Simulation summary

formula	symmetry	case	experiment	theory	average volume per atom [Å3/atom]
MgZn2O3	No. 156	+0.5% uniaxial strain along [0001]	-	PBE+U	11.6
Li3As	P63/mmc	-	volume = 16.27 Å³/atom (diffraction)	PET-OMat-S (machine-learned potential)	16.1
Ba4Se3S	No. 221	-	-	PET-OMAD-S (machine-learned potential)	34.5
rock-salt potassium bromide	-	-	volume = 35.69 Å³/atom (diffraction)	r2SCAN+rVV10	35.0
magnesium silicide (Mg2Si)	No. 225	-2.4% biaxial strain in the (001) plane	unstrained Mg2Si (Fm-3m): volume = 21.22 Å³/atom (diffraction)	PET-MAD-S 1.6+D3(BJ) (machine-learned potential)	20.0
Ta2Be	No. 140	-	-	GGA-PBE	14.9
B2NP	No. 156	at 1.5 GPa	-	GGA-PBEsol	8.6
GeC	R-3m	+2.4% uniaxial strain along [0001]	-	GGA-PBEsol	12.5